Janus SnSSe by rev-vdW-DF2 → average volume per atom 25.1 Å^3/atom
InSbS<sub>3</sub>, nanosheet, constrained to the BiSbS<sub>3</sub> lattice by PBE (remark: doubtful) → EA 5.43 eV
AuAg<sub>3</sub>In [No. 160] by LDA → electronic density of states near the Fermi level (within about 0.2 eV) 0.274 states/eV per atom
rutile niobium dioxide, under an applied pressure of 8 GPa by PBE → electronic density of states near the Fermi level (within about 0.2 eV) 0.510 states/eV per atom
KTi2TaO6 [P4mm] by HSE03 (remark: not the ground state) → calculated band gap 0.00 eV
ScAlO3 [R3c] by LDA → calculated band gap 4.61 eV
ZnTe [F-43m] by PBEsol → mass density 5.766 g/cc, average distance from each atom to its closest neighbor 2.623 angstrom, unit-cell edge length a 6.058 angstrom, Zn-site bond length averaged over the 4 nearest neighbours 2.623 angstrom [measured: density = 5.636 g/cm³ (cubic, single crystal, 298 K), a = 6.101 Å (powder, X-ray diffraction)]
BeGd2Ge3 [Fmmm] by PBE+U → net spin moment 0.00 μ_B/atom
NbWCr<sub>2</sub>N<sub>2</sub> [No. 99] by PBE → intraband plasma frequency ω<sub>p</sub> (isotropic average) 4.698 eV, intraband plasma frequency ω<sub>p</sub> (E ∥ ab) 5.536 eV, c-axis Drude plasma frequency 2.218 eV, ρ<sub>0λ</sub> averaged over transport directions 12.94 10⁻¹⁶ Ω m², in-plane ρ<sub>0</sub> × λ (⊥ c) 9.533 10⁻¹⁶ Ω m², c-axis resistivity scaling figure of merit (ρ<sub>0λ</sub>) 45.46 10⁻¹⁶ Ω m²
Co<sub>3</sub>Ni<sub>3</sub>Cd<sub>2</sub>N<sub>2</sub> [No. 47], ε = +4.5% along [100], all other strain components zero by PBEsol → average distance from each atom to its closest neighbor 2.072 angstrom, distance from nitrogen to the closest atom in its first coordination shell 1.895 angstrom, longest N bond length in the first coordination shell 1.949 angstrom
HfSeO, nanosheet, biaxial strain ε<sub>∥</sub> = +1% by HSE06@PBE (remark: doubtful) → EA 1.88 eV
cubic zirconium dioxide [No. 225], under an applied pressure of 16 GPa by PBE → wavenumber of the lowest-lying optical phonon at the Brillouin zone centre (negative if imaginary) 282.7 cm⁻¹